Task: estimate the DFT (r2SCAN) result for rhombohedral NiCoGeSi₃ [R3m] (+1.6% strain applied along the [0001] axis).
Answer: volume 13.3 Å³ per atom

Task: estimate the DFT-PBEsol result for orthorhombic Ca₂TiO₄ (calcium titanium oxide) [Pbam].
Answer: volume 11.9 Å³ per atom

Task: estimate the DFT-PBEsol result for orthorhombic Mn-Fe-In-Ga compound MnFeInGa [Pmmm] ((010)-plane biaxial strain: -2%).
Answer: volume 14.0 Å³ per atom

Task: estimate the PET-OMAD-S (machine-learned potential) result for Ca2AgInS4 [Cm].
Answer: volume 25.9 Å³ per atom

Q: What does DFT-PBEsol give for NiRhCu8 [P2/m]?
A: The volume is 11.5 Å³ per atom.

Task: estimate the r²SCAN+SOC result for CsRbPdH4 [Pmmm].
Answer: volume 22.6 Å³ per atom

Q: What does PET-MAD-S 1.6 (machine-learned potential) give for wurtzite gallium phosphide [P6₃mc] ((112̄0)-plane biaxial strain: -2.25%)?
A: The volume is 19.6 Å³ per atom.
In experiments on unstrained GaP (F-43m), the volume is 20.24 Å³/atom (diffraction).

Task: estimate the DFT-PBEsol result for Mg4GeS5 [I4].
Answer: volume 17.9 Å³ per atom

Task: estimate the DFT-PBEsol result for monoclinic ZnV₂O₆ (zinc metavanadate) [C2] (remark: doubtful: this method may have relaxed the cell to another structure than the given one).
Answer: volume 13.1 Å³ per atom
When ZnV2O6 (C2) is measured, the volume is 11.07 Å³/atom (diffraction).

Q: What does r²SCAN+D3(BJ) give for rhombohedral PtN₂O₂ [R3̄m] (under 2 GPa)?
A: The volume is 12.7 Å³ per atom.

Q: What does DFT (r2SCAN) give for tetragonal Ba₂CuO₄ (barium copper oxide) [I4/mmm]?
A: The volume is 14.8 Å³ per atom.

Task: estimate the WC result for tetragonal Zr-In-Al compound Zr₂InAl [I4̄m2].
Answer: volume 20.5 Å³ per atom

Task: estimate the HISS result for monoclinic Cd₂Zn₂SeS₂Te [Cm].
Answer: volume 25.2 Å³ per atom

Task: estimate the PET-OMat-S (machine-learned potential) result for tetragonal Mn-Fe-Zn compound Mn₂FeZn [P4/mmm] (remark: doubtful: it relaxed to a cell whose proportions differ from the given one's by over 8%).
Answer: volume 12.5 Å³ per atom

Task: estimate the r²SCAN+D4 result for rhombohedral LaBr₂ (lanthanum dibromide) [R3m].
Answer: volume 34.2 Å³ per atom
Experiment gives LaBr2 (P63/mmc) a volume of 33.71 Å³/atom (diffraction).

Q: What does OFR2 give for rhombohedral SrAl₂P₂ (strontium aluminum phosphide) [R3̄m]?
A: The volume is 22.5 Å³ per atom.